Hf₃TiC₂N₂ (Pmm2) was studied in PBEsol+DMFT, where its theoretical band gap equals 0.00 eV.
Within DFT-PBEsol, Ca₂CuSi (Amm2) (cell parameters taken from Ca₂IrSi) is found to have a phonon-limited resistivity at 300 K of 42.9 μΩ cm.
SrMgAg₂In₂ (P3̄m1) was studied in DFT-HSE06, where its energy of formation equals -0.30 eV/atom.
famatinite-type In₀.₇₅Ga₀.₂₅As was studied in DFT-r2SCAN, where its shear modulus (Hill average) equals 32.51 GPa, its Young's modulus (Hill average) equals 82.73 GPa, its elastic constant C11 equals 89.56 GPa, its elastic constant C12 equals 46.03 GPa and its elastic constant C13 equals 46.27 GPa.
Within DFT-PBEsol, FeRhCoSi (F4̄3m) (-1% axial strain in the [001] direction) is found to have a lowest optical phonon at the zone centre (negative if imaginary) of 134.9 cm⁻¹.
Within DFT-PBEsol, CuNb2S5O (P1) (+4.5% uniaxial strain along [010]) is found to have a volume of 21.0 Å³/atom.
AlNbO₄ (Cmmm) was studied in AM05, where its hole mass (harmonic mean over directions) equals 1.652 m_e.
Mg₂SnGeO₆ (R3) was studied in DFT-PBEsol, where its volume equals 10.5 Å³/atom.
Ti6N2O (P-31m) was studied in rMS-RPBEl, where its volume equals 12.4 Å³/atom.
Within optB88-vdW, TaNbMo₂P₄ (Amm2) is found to have a density of states within about 0.2 eV of the Fermi level of 0.488 states/eV per atom.
Within PET-OMat-S (machine-learned potential), Rb₂NaLiZn₂Se₄ (C222) (remark: without LO-TO splitting) is found to have a top optical phonon of 366 cm-1.
Within LC-ωPBE, Cd₆S₄SeTe (P3m1) is found to have a theoretical band gap of 5.27 eV.
In2BNAs2 (P3m1) was studied in N12, where its density of states within about 0.2 eV of the Fermi level equals 0.124 states/eV per atom.
Within DFT-HSE06, ordered Ga₀.₅In₀.₅N (Pmn2₁) is found to have a theoretical smallest direct gap of 1.400 eV. Experiment gives Ga0.5In0.5N (alloy, wurtzite, P63mc) a band gap of 1.75 eV (film, 295 K, optical absorption).
Within r2SCAN+D3(BJ), Pt3TeS2Se3 (Cm) (-3% uniaxial strain along [010], other dimensions held) is found to have a density of states within about 0.2 eV of the Fermi level of 0.096 states/eV per atom, an energy relative to the unstrained cell of 11.16 meV/atom and a uniaxial stress, positive in tension of -5.742 GPa.
Ni₂CuGa (P4/mmm) (sheared by +6.75% between the [110] and [001] axes) was studied in DFT-HSE06 (remark: doubtful), where its mean Fermi velocity equals 5.616 10⁵ m/s.
Pb₂SnS₃ (P2₁/m) was studied in HISS, where its theoretical smallest direct gap equals 0.395 eV.
Within HSE12s, LiTaPtHg (F4̄3m) is found to have a Poisson's ratio (Hill average) of 0.340, a longitudinal speed of sound in a polycrystal of 4.090 km/s, a transverse speed of sound in a polycrystal of 2.014 km/s and an elastic Debye temperature of 268.8 K.
Within HSE03, Zr₂TiCu₂In₃ (Amm2) is found to have a volume of 19.0 Å³/atom.
Within DFT-r2SCAN, HfSnSe₂Te₂ (C2/m) is found to have a density of states within about 0.4 eV of the Fermi level of 0.154 states/eV per atom.
LaPdNiP₂ (I4̄m2) was studied in DFT-HSE06, where its volume equals 16.3 Å³/atom.
Within DFT-HSE06, LaRuCoB2 (I-4m2) is found to have an energy of formation of -0.45 eV/atom.
Within DFT-HSE06, MoP (Cmcm) (cell parameters taken from CrP) is found to have a density of states within about 0.2 eV of the Fermi level of 0.354 states/eV per atom and a mean Fermi velocity of 7.349 10⁵ m/s.
Within DFT-r2SCAN, CaZnO2 (Pnma) is found to have a density of 4.801 g/cm³, a mean distance to the nearest neighbour of 2.067 Å, a lattice constant a of 5.579 Å, a lattice constant b of 3.184 Å, a lattice constant c of 10.71 Å and a mean distance from the Ca site to its 7 nearest neighbours of 2.437 Å.
Within DFT-PBEsol, W₂Co₃Cu (R3̄m) is found to have a net moment of 0.22 μB/atom.
TeOS (P2₁/m) was studied in r2SCAN+D3(BJ), where its volume equals 18.8 Å³/atom.
Within SCAN+rVV10, D022 NbAl₃ ((110) in-plane biaxial strain of -2.4%) is found to have a volume of 15.0 Å³/atom.
IrGe (P4/nmm) was studied in DFT (LDA), where its density of states within about 0.2 eV of the Fermi level equals 0.757 states/eV per atom and its mean Fermi velocity equals 4.347 10⁵ m/s.
Within DFT (LDA), NiCu₂Al (P4/mmm) is found to have a lowest optical phonon at the zone centre (negative if imaginary) of 182.4 cm⁻¹.
Within DFT-r2SCAN, Mg₂Cd₂ZnTe₅ (I4̄m2) (remark: without LO-TO splitting) is found to have a top optical phonon of 287 cm-1.
Hf₂ZrCuN (P4/mmm) was studied in DFT (LDA), where its volume equals 16.0 Å³/atom.
Within GAM, Cs2Mg4Se3S (Amm2) is found to have a density of states within about 0.2 eV of the Fermi level of 0.184 states/eV per atom.